Formula; Space group; Functional; Remark; Result; experimental value
YFeC₂; Amm2; r²SCAN; -; "maximum local magnetic moment 1.80 Bohr magnetons; magnetisation μ_0M 0.00 T; abs(P(E_F)) 0.0 %; energy of the lowest non-ferromagnetic order relative to the ferromagnetic state -29 meV per magnetic atom"; -
V₅F₁₂; P3; r2SCAN+U; -; "maximum local magnetic moment 2.24 Bohr magnetons; magnetisation μ_0M 0.38 T; abs(P(E_F)) 100 %; energy of the lowest non-ferromagnetic order relative to the ferromagnetic state -27.7 meV per magnetic atom"; -
Li₄IrO₄; Pmmm; HSE; -; "maximum local magnetic moment 1.07 Bohr magnetons; magnetisation μ_0M 0.00 T; energy of the lowest non-ferromagnetic order relative to the ferromagnetic state -347 meV per magnetic atom"; -
Li₂VF₆; P3̄1m; r2SCAN+rVV10; the magnetic order is undecided; "maximum local magnetic moment 0.79 Bohr magnetons; magnetisation μ_0M 0.13 T; energy of the lowest non-ferromagnetic order relative to the ferromagnetic state 0.0 meV per magnetic atom"; -
CaRhTeO₆; P312; r²SCAN; the magnetic order is undecided; "maximum local magnetic moment 0.50 Bohr magnetons; magnetisation μ_0M 0.10 T; energy of the lowest non-ferromagnetic order relative to the ferromagnetic state 0.0 meV per magnetic atom"; -
KPd₃; Pm3̄m; r²SCAN; -; "maximum local magnetic moment 0.29 Bohr magnetons; magnetisation μ_0M 0.13 T; abs(P(E_F)) 32 %; energy of the lowest non-ferromagnetic order relative to the ferromagnetic state 5.4 meV per magnetic atom"; -
Cs₃Mn₂Cl₉; Cm; r2SCAN+U+rVV10; -; "maximum local magnetic moment 3.73 Bohr magnetons; magnetisation μ_0M 0.00 T; energy of the lowest non-ferromagnetic order relative to the ferromagnetic state -2 meV per magnetic atom"; -
Li3CrO4; Pmn21; r²SCAN; -; "maximum local magnetic moment 0.77 Bohr magnetons; magnetisation μ_0M 0.14 T"; -
Eu2HfZrO6; Fm-3m; GGA-PBE; -; "maximum local magnetic moment 6.84 Bohr magnetons; magnetisation μ_0M 1.14 T; energy of the lowest non-ferromagnetic order relative to the ferromagnetic state 2 meV per magnetic atom"; -
CsOsO₄; I4₁/a; r²SCAN; -; "maximum local magnetic moment 0.30 Bohr magnetons; magnetisation μ_0M 0.00 T"; -
PaPd₂In; P6₃/mmc; r²SCAN; the magnetic order is undecided; "maximum local magnetic moment 0.38 Bohr magnetons; magnetisation μ_0M 0.07 T; abs(P(E_F)) 45 %; energy of the lowest non-ferromagnetic order relative to the ferromagnetic state 3 meV per magnetic atom"; -
Rb₂CuFeF₆; I4/mmm; r2SCAN+U; the magnetic order is undecided; "maximum local magnetic moment 3.36 Bohr magnetons; magnetisation μ_0M 0.00 T; energy of the lowest non-ferromagnetic order relative to the ferromagnetic state 0.0 meV per magnetic atom"; -
MnPdGa₄; F222; r²SCAN; -; "maximum local magnetic moment 3.38 Bohr magnetons; magnetisation μ_0M 0.00 T; abs(P(E_F)) 0.0 %; energy of the lowest non-ferromagnetic order relative to the ferromagnetic state -120 meV per magnetic atom"; -
LiCrO₂ (lithium chromium oxide); Fd3̄m; HSE; -; "maximum local magnetic moment 2.43 Bohr magnetons; magnetisation μ_0M 0.00 T; energy of the lowest non-ferromagnetic order relative to the ferromagnetic state -49 meV per magnetic atom"; LiCrO2 (R-3m): ordered moment = 2.68 μB (for Cr, give or take 0.13)
CoO(OH)2; P212121; r2SCAN+U+rVV10; -; "maximum local magnetic moment 0.63 Bohr magnetons; magnetisation μ_0M 0.00 T; energy of the lowest non-ferromagnetic order relative to the ferromagnetic state -37 meV per magnetic atom"; -
inverse Heusler Fe₂NiSi; -; r²SCAN; -; "maximum local magnetic moment 2.90 Bohr magnetons; magnetisation μ_0M 1.42 T; abs(P(E_F)) 20 %; energy of the lowest non-ferromagnetic order relative to the ferromagnetic state 76 meV per magnetic atom"; saturation moment per atom = 1.025 μB (inverse Heusler, Hg2CuTi type, SQUID magnetometry)
Y₅Mg; R32; r²SCAN; -; "maximum local magnetic moment 0.51 Bohr magnetons; magnetisation μ_0M 0.22 T; abs(P(E_F)) 6 %; energy of the lowest non-ferromagnetic order relative to the ferromagnetic state 35 meV per magnetic atom"; -
Li₂NbMoO₄; P6̄m2; r²SCAN; -; "maximum local magnetic moment 0.40 Bohr magnetons; magnetisation μ_0M 0.00 T; abs(P(E_F)) 0.0 %; energy of the lowest non-ferromagnetic order relative to the ferromagnetic state -4 meV per magnetic atom"; -
AgWF₈; Pm; r2SCAN+U; -; "maximum local magnetic moment 0.36 Bohr magnetons; magnetisation μ_0M 0.00 T; energy of the lowest non-ferromagnetic order relative to the ferromagnetic state -35 meV per magnetic atom"; -
LiMoF₄; P1̄; r²SCAN; -; "maximum local magnetic moment 1.16 Bohr magnetons; magnetisation μ_0M 0.00 T; energy of the lowest non-ferromagnetic order relative to the ferromagnetic state -152 meV per magnetic atom"; -
NaPb2GdTe4; I4/mmm; r²SCAN; -; "maximum local magnetic moment 7.04 Bohr magnetons; magnetisation μ_0M 0.00 T; energy of the lowest non-ferromagnetic order relative to the ferromagnetic state -5 meV per magnetic atom"; -
Gd₅NiPb₃; P6₃/mcm; r²SCAN; -; "maximum local magnetic moment 7.38 Bohr magnetons; magnetisation μ_0M 0.00 T; abs(P(E_F)) 0.0 %; energy of the lowest non-ferromagnetic order relative to the ferromagnetic state -9 meV per magnetic atom"; -
Cs₂HgNiCl₆; Fm3̄m; r2SCAN+rVV10; -; "maximum local magnetic moment 1.54 Bohr magnetons; magnetisation μ_0M 0.00 T; energy of the lowest non-ferromagnetic order relative to the ferromagnetic state -62 meV per magnetic atom"; -
MnMo₂O₄; Fd3̄m; r2SCAN+U; -; "maximum local magnetic moment 4.09 Bohr magnetons; magnetisation μ_0M 0.00 T"; -
Li₆CuO₂(O₂)₄; Cm; GGA-PBE; -; "maximum local magnetic moment 0.34 Bohr magnetons; magnetisation μ_0M 0.08 T; abs(P(E_F)) 25 %; energy of the lowest non-ferromagnetic order relative to the ferromagnetic state -1 meV per magnetic atom"; -
Ti₆OsAs₂; P6̄2m; r²SCAN; -; "maximum local magnetic moment 0.28 Bohr magnetons; magnetisation μ_0M 0.14 T; abs(P(E_F)) 20 %; energy of the lowest non-ferromagnetic order relative to the ferromagnetic state 0.6 meV per magnetic atom"; -
LiNd₂RuO₆; P2₁/c; r²SCAN; 4f moments left out; "maximum local magnetic moment 1.56 Bohr magnetons; magnetisation μ_0M 0.00 T; energy of the lowest non-ferromagnetic order relative to the ferromagnetic state -16 meV per magnetic atom"; -
Mn₅Ge₃C; P6₃/mcm; GGA-PBE; -; "maximum local magnetic moment 2.09 Bohr magnetons; magnetisation μ_0M 1.07 T; abs(P(E_F)) 2 %; energy of the lowest non-ferromagnetic order relative to the ferromagnetic state 16 meV per magnetic atom"; -
V₄Mn₃Cu; Im3̄m; r²SCAN; -; "maximum local magnetic moment 2.80 Bohr magnetons; magnetisation μ_0M 0.12 T; abs(P(E_F)) 3 %"; -
Ti2VSb; P42/mmc; r²SCAN; -; "maximum local magnetic moment 1.79 Bohr magnetons; magnetisation μ_0M 0.00 T; abs(P(E_F)) 0.0 %; energy of the lowest non-ferromagnetic order relative to the ferromagnetic state -149 meV per magnetic atom"; -
Mn₂FeMoO₆; R3; r²SCAN; -; "maximum local magnetic moment 4.01 Bohr magnetons; magnetisation μ_0M 0.43 T; abs(P(E_F)) 100 %; energy of the lowest non-ferromagnetic order relative to the ferromagnetic state -101 meV per magnetic atom"; ordered moment = 4 μB (for Mn, 10 K, powder neutron diffraction)
K₂HgPdF₆; P2₁/c; r²SCAN; -; "maximum local magnetic moment 1.36 Bohr magnetons; magnetisation μ_0M 0.00 T; energy of the lowest non-ferromagnetic order relative to the ferromagnetic state -29 meV per magnetic atom"; -